First-principles data

In the lab, Si3N4 (amorphous) shows an electron mass of 0.5 m_e (film, approximate value).
Q: What does GFN1-xTB (tight binding) give for willemite-II trisilicon tetranitride ((001) in-plane biaxial strain of +1%)?
A: The me* is 0.75 m_e.

Q: What does r²SCAN give for hexagonal Y2BiP3 [P-6m2, No. 187]?
A: The theoretical bandgap energy is 0.00 eV.

Q: What does LDA give for Ti2N2ClBr [Pmm2]?
A: The volume is 16.2 Å³/atom.

Q: What does PET-MAD-S 1.6 (machine-learned potential) give for monoclinic TaNb5N6 [C2/m, No. 12] ((001) in-plane biaxial strain of +2%)?
A: The volume is 11.1 Å³/atom.

Measurements on Ba2YNbO6 (Fm-3m) find a band gap of 3.8 eV (powder, diffuse reflectance).
Q: What does HSEsol give for tetragonal Ba2YNbO6 (barium yttrium niobate) [P4/mmm, No. 123]?
A: The theoretical lowest direct band-gap energy E_dir is 3.519 eV.

Q: What does revPBE give for rhombohedral TiAlO3 [R3c, No. 161] (remark: doubtful: it includes the strain energy of another functional's geometry)?
A: The ΔEf is -2.62 eV per atom.

Q: What does PBE give for corundum divanadium trioxide [R-3c, No. 167] (remark: doubtful)?
A: The mean density of states in a window of roughly ±0.2 eV centred on EF is 0.273 states/eV per atom and the spin polarization ratio near the Fermi energy is 29.84 %.

Experiment gives unstrained TiO2 (anatase, I41/amd) a hole mass of 0.8 m_e (298 K).
Task: estimate the r²SCAN result for anatase TiO2 [I41/amd] (+3% biaxial strain in the (100) plane) (remark: doubtful).
Answer: harmonic average of the effective mass of holes over crystal directions 1.554 m_e

Q: What does SevenNet-l3i5 (machine-learned potential) give for monoclinic Ta3NbTi2C6 [Pm, No. 6] ((001) in-plane biaxial strain of +2.25%)?
A: The volume is 11.2 Å³/atom.

Q: What does PBE give for rhombohedral CdMgSn2O6 [R3, No. 146]?
A: The harmonic average of the effective mass of holes over crystal directions is 2.360 m_e.

In the lab, PdTe2 (P-3m1) at ambient pressure shows a volume of 23.90 Å³/atom (113 K, diffraction).
Q: What does PBEsol give for 1T-palladium ditelluride (at 3 gigapascals)?
A: The volume is 23.0 Å³/atom.

Q: What does BLYP give for BiIn3O6 [R3]?
A: The me* is 1.06 m_e.

Task: estimate the PET-OMat-S (machine-learned potential) result for Al5P3As2 [R3m].
Answer: G_VRH 43.71 GPa, Hill Young's modulus EH 109.9 GPa, elastic constant C11 141.5 GPa, elastic constant C12 46.96 GPa, elastic constant C13 37.61 GPa and elastic constant C33 152.5 GPa

Task: estimate the optB88-vdW result for orthorhombic RuCuAl4 [Cmmm, No. 65] ((100) in-plane biaxial strain of -1%).
Answer: mean density of states in a window of roughly ±0.2 eV centred on EF 0.371 states/eV per atom, E(ε) − E(0) 2.021 meV per atom and mean in-plane stress (negative in compression) -2.271 GPa

Q: What does PBEsol give for trigonal In2AlGaN4 [P3m1, No. 156] (uniaxially strained by -0.8% along [11-20])?
A: The cell length a is 3.331 Å, the lattice parameter c is 10.97 Å, the density ρ is 6.059 g/cm^3, the mean nearest-neighbour distance is 1.970 Å, the shortest center-to-vertex distance in the Al coordination polyhedron is 1.866 Å and the largest Al–ligand distance in the first coordination shell is 1.998 Å.

Q: What does PBEsol give for CaAu2Cd [Fm-3m] (on the lattice of CaPd2Cd)?
A: The elastic constant C44 is 61.19 GPa and the polycrystalline Poisson's ratio ν (Hill average) is 0.391.